{"formula": "Ta3Sn", "sg": "Pm-3n", "case": "Y substituting for Ta, 1 in 24", "xc": "HSE06", "mean density of states in a window of roughly ±0.4 eV centred on EF [states/eV per atom]": 0.715}
{"formula": "tetragonal Pb2SSe", "sg": "No. 129", "case": "Ag at the Pb position (next to 1 S and 5 Se), substitution level 1/16", "xc": "HSE06", "calculated largest energy gap near the Fermi level [eV]": 0.494, "calculated gap between the highest occupied and lowest unoccupied levels [eV]": 0.000, "experimental value": "undoped PbS0.5Se0.5 (alloy, Fm-3m): band gap 0.33 eV (300 K)"}
{"formula": "orthorhombic BaCaCdSb2", "sg": "No. 36", "case": "(100) surface, d_slab = 9.4 Å", "xc": "LDA", "remark": "doubtful: it includes the strain energy of another functional's geometry", "E_surf [J m⁻²]": 0.76}
{"formula": "cubic PuSb", "sg": "No. 225", "case": "(001) surface, d_slab = 15.4 Å", "xc": "WC", "remark": "doubtful: it includes the strain energy of another functional's geometry", "E_surf [J m⁻²]": 0.74}
{"formula": "MgTiZn", "sg": "P4/nmm", "case": "In substituting for Mg, 1 in 8", "xc": "HSE06", "substitution energy [eV]": 0.01}
{"formula": "Pt2Ta", "case": "(001) film, thickness ≈ 10 Å, Ni substituted for the outermost Pt", "xc": "PBEsol", "mean density of states in a window of roughly ±0.2 eV centred on EF [states/eV per atom]": 0.694}
{"formula": "Sn4SSeTe2", "sg": "P4mm", "xc": "PBEsol", "cell parameter a [Å]": 4.314, "c lattice constant [Å]": 12.11, "D_calc [g cm⁻³]": 6.195, "nearest-neighbor distance averaged over all atoms [Å]": 2.907, "average distance from Sn to its 6 nearest neighbors [Å]": 3.046}
{"formula": "orthorhombic BGa2N3", "sg": "No. 44", "xc": "GW (G0W0@r²SCAN)", "calculated largest energy gap near the Fermi level [eV]": 4.051, "calculated gap between the highest occupied and lowest unoccupied levels [eV]": 4.051}
{"formula": "monoclinic HgNaSe", "sg": "No. 12", "xc": "r²SCAN+SOC", "electron effective mass [m_e]": 0.25}
{"formula": "trigonal In6PtSr2", "sg": "No. 164", "xc": "PET-OMat-S (machine-learned potential)", "formation energy per atom [eV per atom]": -0.45}
{"formula": "tetragonal Ge2Nb3", "sg": "No. 127", "case": "(100) surface, d_slab = 6.8 Å", "xc": "HSE03", "calculated VBM–CBM gap [eV]": 0.00}
{"formula": "rhombohedral Ga2InLa4", "sg": "No. 166", "xc": "PET-OMat-S (machine-learned potential)", "lowest ω_opt(Γ) (< 0 if imaginary) [cm⁻¹]": 54.01}
{"formula": "tetragonal Co5HfZr4", "sg": "No. 123", "xc": "r2SCAN", "mean density of states in a window of roughly ±0.4 eV centred on EF [states/eV per atom]": 0.566, "degree of spin polarisation around EF [%]": 59.04}
{"formula": "PuNTe", "sg": "P4/nmm", "case": "neutral Te vacancy, 24-atom cell, from the pure elements", "xc": "rVV10", "ΔEf [eV]": 0.80}
{"formula": "orthorhombic AgS2Sb", "sg": "No. 62", "case": "(100) surface, d_slab = 15.4 Å", "xc": "HSE06", "calculated minimum direct band gap [eV]": 1.570, "experimental value": "bulk AgS2Sb (miargyrite, monoclinic, Cc): band gap 1.72 eV (powder, diffuse reflectance spectroscopy)"}
{"formula": "tetragonal CaLa4Zn5", "sg": "No. 123", "xc": "PBEsol", "remark": "without LO-TO splitting", "top zone-centre optical mode [cm⁻¹]": 171}